Calculated properties

1. Mg4Ag3Sn (R-3m), (11-20) surface, 7.1 Å film: r2SCAN meta-GGA calculated VBM–CBM gap 0.00 eV
2. tetragonal F2 O3 Sr2 Ti1 (P4/nmm), (100)-oriented surface, 7.5 Å thick film: DFT (PBEsol) calculated VBM–CBM gap 3.32 eV; vs experiment: bulk F2 O3 Sr2 Ti1 (P4/nmm): band gap 3.36 eV (powder, 295 K, diffuse reflectance)
3. Co5 Fe6 Ni1, slab cut parallel to the (10$\bar{1}$0) plane, approx. thickness: 10 Å, orientation: {211} (parent cubic basis), substitution: Ru for outermost Fe: HSE06 hybrid DFT calculated VBM–CBM gap 0.00 eV
4. tetragonal Co2 Ni1 Pd1 (I$\bar{4}$m2), (100)-oriented surface, 3.6 Å thick film: HSE06 hybrid DFT calculated VBM–CBM gap 0.00 eV